LDA predicts that Li2CuO2 (lithium cuprate) [C2/c, no. 15] (-0.5% uniaxial strain along [100]) (remark: doubtful) has an electronic density of states near the Fermi level (within about 0.2 eV) of 0.575 states/eV per atom and a σ (uniaxial, tension positive) of -0.729 GPa. BLYP predicts that La2RhZn [P4/mmm, no. 123] has a formation enthalpy of -0.6 eV/atom. HSE06@PBE predicts that Ag2PbGeTe4 [Ama2, no. 40] (-2.4% biaxial strain in the (001) plane, other dimensions held) has a calculated minimum vertical band gap of 0.921 eV. GGA-PBE predicts that GeBiInTe4 [I-4m2, no. 119] (remark: doubtful) has an electronic density of states near the Fermi level (within about 0.2 eV) of 0.289 states/eV per atom. GGA-PBEsol gives a sheet of MoSSe (remark: doubtful) an IP of 6.0 eV. PET-MAD-S 1.6 (machine-learned potential) predicts that Ga4AlNSb4 [Cm] has a lowest ω_opt(Γ) (< 0 if imaginary) of -103.2 1/cm. WC predicts that Sc (scandium) [Im-3m, no. 229] (remark: doubtful: it includes the strain energy of another functional's geometry) has an E − E_hcp of 112.4 meV atom⁻¹. GW (G0W0@PBE) gives zinc blende boron phosphide a calculated minimum vertical band gap of 4.311 eV. Experiment gives BP (F-43m) a smallest direct gap of 4.25 eV (film, photo- and electroreflectance). PET-OMat-S (machine-learned potential) predicts that MnFePd3Ni3 [P-4m2, no. 115] has a VRH shear modulus G of 69.66 GPa, a Young's modulus (Voigt–Reuss–Hill average) of 182.7 GPa, a single-crystal elastic constant C11 of 215.5 GPa, a single-crystal elastic constant C12 of 140.8 GPa, a single-crystal elastic constant C13 of 128.9 GPa and a single-crystal elastic constant C33 of 221.0 GPa. LDA gives Lu2GaP3 [P-6m2, no. 187] an average volume per atom of 19 A^3/atom. PET-MAD-S 1.6 (machine-learned potential) predicts that Na3SI [Pm-3m, no. 221] has an incompressibility of 19 GPa. SevenNet-0 (machine-learned potential) gives vacancy-ordered double perovskite rubidium hexabromostannate a formation enthalpy of -1.4 eV/atom. r²SCAN gives Si2CGe [P3m1] (+3% biaxial strain in the (0001) plane) a calculated bandgap energy of 0.0 eV. AM05 gives SnCdSeTe [P4/mmm, no. 123] an electronic density of states near the Fermi level (within about 0.2 eV) of 0.225 states/eV per atom and a Fermi-surface average of v_F of 6.727 10⁵ m/s. WC gives beta-molybdenum disilicide (+1.2% biaxial strain in the (0001) plane) (remark: doubtful: the gap is so narrow that the bands may be crossed or inverted) a calculated bandgap energy of 0.0 eV. GGA-PBEsol gives MnFeCo2Ni4 [Pmm2] (+2% uniaxial strain along [100], other dimensions held) an electronic density of states near the Fermi level (within about 0.2 eV) of 0.971 states/eV per atom, a DOS spin polarization near E_F of -38.54 % and a maximum atom-resolved spin moment of 3.175 μ_B. GGA-PBE predicts that Al3GaSb2As2 [Fmm2, no. 42] (+1.6% biaxial strain in the (001) plane) has an a of 8.587 Å, a cell parameter along the b axis of 8.602 Å, a unit-cell parameter c of 11.80 Å, a density ρ of 4.144 g/cc, an average nearest-neighbour interatomic distance of 2.574 Å and a distance from arsenic to the closest atom in its first coordination shell of 2.540 Å. GGA-PBEsol gives a two-dimensional (2D) nanosheet of MoTe2 (molybdenum ditelluride) an a of 3.502 Å, an average nearest-neighbour interatomic distance of 2.713 Å and a height difference Δz between the highest and lowest atoms of 3.617 Å. r²SCAN predicts that HfSi2Ge3 [Cm] has an average volume per atom of 21 A^3/atom. GGA-PBEsol gives CaCuAlSb2 [P3m1] (+1.5% biaxial strain in the (0001) plane) an electronic density of states near the Fermi level (within about 0.2 eV) of 0.102 states/eV per atom, an energy relative to the unstrained structure of 4.105 meV atom⁻¹ and an avg. in-plane stress (+ = tension) of 1.790 GPa. GGA-PBE gives Cd7S2Se5 [Immm, no. 71] (Immm order with 43% unlike pairs) an average volume per atom of 23 A^3/atom. GGA-PBE predicts that Ca2LiGe [F-43m, no. 216] has a lowest ω_opt(Γ) (< 0 if imaginary) of 95.64 1/cm. r2SCAN+D3(BJ) predicts that Cd2SnMgO4 [P4mm, no. 99] has a formation enthalpy of -1.5 eV/atom. PET-MAD-S 1.6 (machine-learned potential) gives ordered Sn0.25Si0.75 [P3m1, no. 156] a lowest ω_opt(Γ) (< 0 if imaginary) of 49.48 1/cm. GGA-PBEsol predicts that Pb2BiNbO6 [Pmm2, no. 25] has an average volume per atom of 17 A^3/atom. GGA-PBE gives SnSiO4 [Cmmm] (+2.4% biaxial strain in the (001) plane) an average volume per atom of 11 A^3/atom. PET-OMAD-S+D3(BJ) (machine-learned potential) gives WMo2Si6 [C222] (-1.6% uniaxial strain along [001]) an energy relative to the unstrained structure of 3.516 meV atom⁻¹ and a σ (uniaxial, tension positive) of -5.575 GPa. PET-OMat-S (machine-learned potential) gives cubic double perovskite Ba2CaMoO6 (+3% biaxial strain in the (001) plane, other dimensions held) an energy relative to the unstrained structure of 20.30 meV atom⁻¹ and an avg. in-plane stress (+ = tension) of 6.548 GPa. GW (G0W0@PBEsol) gives ordered Hf0.25Ti0.75O2 [C222, no. 21] (at 16 GPa) a calculated bandgap energy of 3.8 eV. GGA-PBEsol predicts that a sheet of SnGeO4 has an IP of 8.5 eV. LAK gives hexagonal Laves phase ZrOs2 an electronic density of states near the Fermi level (within about 0.4 eV) of 0.828 states/eV per atom. PBE+D3 gives ordered Sb2Se1.5Te1.5 [Pmn21, no. 31] (+1% biaxial strain in the (010) plane) a calculated minimum vertical band gap of 0.462 eV.